Calculated properties

zinc blende ZnS (F-43m, #216), under biaxial strain of -3.6% in the (001) plane, other dimensions fixed by HSE06 => theoretical band-gap energy 3.8 eV; vs observed: unstrained ZnS (F-43m): band gap = 3.7 eV (295 K, optical transmission)
HgBr (I4/mmm, #139), [110]–[001] shear strain: +1.12% by LDA (remark: doubtful: the k-points may have missed a band edge, or a crossing of bands) => theoretical band-gap energy 1.7 eV
RuCoSnAl (P4mm, #99) by r2SCAN => theoretical band-gap energy 0.0 eV
alpha-Si$_{3}$N$_{4}$, (0001) plane strained biaxially by +0.5% by HSE06@PBE => theoretical band-gap energy 6.0 eV; vs observed: unstrained Si3N4 (P31c): optical gap = 5.6 eV (powder, diffuse reflectance edge)
ordered Hf$_{0.5}$Zr$_{0.5}$GeO$_{4}$ (C222, #21), lattice fixed to that of HfZrTi$_{2}$O$_{8}$ by r2SCAN => theoretical band-gap energy 3.1 eV
In3AlP4 (Cm) by GW (G0W0@PBE) => theoretical band-gap energy 1.7 eV; vs observed: In3AlP4 (alloy, P63mc): band gap = 2.05 eV (nanostructure, 300 K, cathodoluminescence)
NaMnO2 (P-1) by r2SCAN => theoretical band-gap energy 2.2 eV
t-ZrO$_{2}$, [001]–[100] shear strain: +3% by GW (G0W0@PBE) => theoretical band-gap energy 5.5 eV; vs observed: unstrained ZrO2 (tetragonal, P42/nmc): band gap = 5.8 eV
orthorhombic ZnSiN2 (Pna21), -1% uniaxial strain along [001] by PBE+D3 => theoretical band-gap energy 3.6 eV
B1 LiCl by GW (G0W0@LDA) => theoretical band-gap energy 9.2 eV; vs observed: band gap = 9.5 eV (approximate, exciton absorption not clearly separated, optical absorption)
TaMoSe$_{4}$ (Cm, #8), (100) plane strained biaxially by +2% by PBE+D3(BJ) => theoretical band-gap energy 0.0 eV
WMoTe4 (P-3m1), -1.6% biaxial strain in the (0001) plane by LDA => theoretical band-gap energy 0.6 eV
TeCrO6 (Pm) by GW (G0W0@PBE) => theoretical band-gap energy 2.5 eV
rock salt ZnO (Fm-3m, #225) by GW (G0W0@PBE) => theoretical band-gap energy 1.8 eV; vs observed: ZnO (P63mc): band gap = 3.34 eV
Pt8Ge3Si5 (Pm), -0.5% biaxial strain in the (001) plane by PBE => theoretical band-gap energy 0.0 eV
Zr$_{3}$SnS$_{8}$, sheet by HSE06 => theoretical band-gap energy 0.9 eV
Au$_{3}$In$_{2}$Ag (C2/m, #12) by r2SCAN+rVV10 => theoretical band-gap energy 0.0 eV
ordered Al$_{0.5}$Ga$_{0.5}$BN$_{2}$ (Amm2, #38), +2% strain along [001], no Poisson relaxation by PW91 => theoretical band-gap energy 3.1 eV
Co$_{4}$Pt$_{2}$TiNiAl$_{8}$ (Imm2, #44), under biaxial strain of +3% in the (001) plane, other dimensions fixed by optB88-vdW => theoretical band-gap energy 0.0 eV
Sr$_{3}$ReH$_{7}$ (P6$_{3}$/mmc, #194), +3% strain along [0001], no Poisson relaxation by AM05 => theoretical band-gap energy 1.0 eV
Ni3Ag3Sn2 (R3m) by PBEsol => theoretical band-gap energy 0.0 eV
HgGa$_{2}$S$_{4}$ (Fmm2, #42) by PBEsol => theoretical band-gap energy 1.4 eV; vs observed: HgGa2S4 (defect chalcopyrite, I-4): band gap = 2.84 eV (298 K)
TlGaF$_{4}$ (I-4m2, #119) by GW (G0W0@PBE) => theoretical band-gap energy 6.3 eV
In$_{5}$GaSb$_{6}$ (C2/m, #12), [010]–[001] shear strain: +1.2% by PBEsol+D3 => theoretical band-gap energy 0.0 eV
VTaHfC3 (P3m1), on the lattice of VTaNbC3 by PBEsol => theoretical band-gap energy 0.0 eV
Al$_{12}$As$_{9}$SbP$_{2}$ (Pm, #6) by PBEsol => theoretical band-gap energy 1.2 eV
SnPbGe2 (Cm) by r2SCAN+D3(BJ) => theoretical band-gap energy 0.0 eV
ordered TiPtGe$_{0.6}$Si$_{0.4}$ (R3m, #160) by RPBE => theoretical band-gap energy 0.9 eV
SnSi$_{2}$Ge$_{3}$ (Imm2, #44), under biaxial strain of +2.4% in the (001) plane, other dimensions fixed by PBEsol => theoretical band-gap energy 0.2 eV
ordered Sc$_{0.5}$Al$_{0.5}$N (P3m1, #156) by GW (G0W0@PBE) => theoretical band-gap energy 3.9 eV
ordered Ga$_{0.125}$Al$_{0.875}$P (R3m, #160) by r2SCAN => theoretical band-gap energy 1.8 eV
NbMo3Se8 (P-6m2) by PBE+D3(BJ) => theoretical band-gap energy 0.0 eV